When orthorhombic CsTlP2S6 (Imm2) is calculated with DFT-PBEsol, the calculated VBM–CBM gap is 1.61 eV. We ran DFT (LDA) on Cu4BiAsP2S4 (Pm) (remark: doubtful: it includes the strain energy of another functional's geometry) and found that its E_form is -0.23 eV atom⁻¹. When the (110) surface of GeSiO4 (C2221) (5.1 Å film) is calculated with vdW-DF2, the calculated minimum direct band gap is 4.103 eV. We ran DFT-PBEsol on scheelite-type ZrSiO4(001) (10.5 Å film) and found that its electron affinity is 3.33 eV. When a (100) film of LaCoSi (about 8 Å thick (on the ordered crystal's own axes), with Pb for the outermost Si) is calculated with DFT (LDA), the work function φ is 3.44 eV. We ran DFT-PBEsol on a neutral Ti vacancy defect (VTi) in tetragonal TiBrCl (P4/nmm) (24-atom cell, from the pure elements) (remark: doubtful: it includes the strain energy of another functional's geometry) and found that its defect formation energy is 0.04 eV. When the (100) surface of TiCuAl2 (Pmn21) (4.1 Å film) is calculated with DFT-PBE (remark: doubtful: it includes the strain energy of another functional's geometry), the specific surface energy is 1.46 J m-2. We ran DFT-PBE on monoclinic In3Ga3Al2As8 (Pm) and found that its calculated VBM–CBM gap is 0.28 eV. When a two-dimensional crystal of Hf4S3TeSe4 is calculated with DFT-PBEsol (remark: doubtful: it includes the strain energy of another functional's geometry), the alloy formation energy referenced to the corresponding Hf4S3Se5 and Hf4S3Te5 sheets is 2.387 meV/atom. We ran DFT-PBEsol on CaF2 (Pnma) and found that its length of lattice vector a is 5.904 Å, its unit-cell parameter b is 3.564 Å and its unit-cell parameter c is 6.952 Å. In the lab, it shows a = 6.018, b = 3.614, c = 7.023 Å (single crystal, single-crystal X-ray diffraction, on the paper's own axes). When hexagonal Ni2AsBi (P-6m2) is calculated with DFT-PBEsol, the Debye characteristic temperature from elastic data is 241.8 K. When GaSe (P63/mmc) is calculated with DFT-PBE, the average volume per atom is 21.4 Å³/atom. When GaSe (P-6m2) is measured, the volume is 24.14 Å³/atom (diffraction).